We ran PET-OMat-S (machine-learned potential) on In3Al2P2Sb3 (Imm2) and found that its arithmetic mean of the Voigt and Reuss shear moduli is 25.05 GPa and its VRH Young's modulus is 64.22 GPa.

When MoSSe (Cm) ((100) in-plane biaxial strain of +1.5%) is calculated with HSE06@PBE, the calculated minimum direct band gap is 1.606 eV.

When 4H-copper (P6_3/mmc) is calculated with PBE, the density of states at the Fermi level is 0.301 states/eV per atom and the ⟨vF⟩ is 9.778 10⁵ m/s.

We ran SevenNet-l3i5 (machine-learned potential) on SnGeSiO6 (P2) and found that its E_f is -1.86 eV/atom.

When IrMoO5 (Amm2) is calculated with SevenNet-0 (machine-learned potential) (remark: without LO-TO splitting), the maximum zone-center phonon frequency (no LO-TO splitting) is 750 1/cm.

In experiments on GaSe (P63/mmc), the volume is 24.13 Å³/atom (diffraction). We ran RPBE+D3 on gamma-gallium monoselenide (R3m) and found that its volume is 25.4 A^3/atom.

When LiRuZn2 (Fm-3m) is calculated with PBEsol (remark: without LO-TO splitting), the maximum zone-center phonon frequency (no LO-TO splitting) is 412 1/cm.

We ran PBEsol on In4PAsSb2 (Cm) and found that its unit-cell parameter a is 14.71 angstrom, its unit cell dimension b is 4.420 angstrom, its lattice parameter c is 7.655 angstrom, its theoretical density is 5.481 g/cm3, its mean nearest-neighbour (NN) spacing is 2.642 angstrom and its conventional unit-cell parameter β is 100.0 degrees.

We ran PBE on LiZrTa (P6_3/mmc) and found that its E_f is 0.34 eV/atom.

We ran PBEsol on KNaTaNbO6 (Pmmm) and found that its volume is 12.5 A^3/atom.

When NaAg4I5 (C2/m) is calculated with PBE, the orientationally averaged effective hole mass (harmonic average) is 0.538 m0.

We ran PBE on Na2PtO3 (Fddd) (-1% biaxial strain in the (001) plane) and found that its longest O bond length in the first coordination shell is 2.410 angstrom and its out-of-plane strain ε⊥ for the (001) orientation is 0.633 %.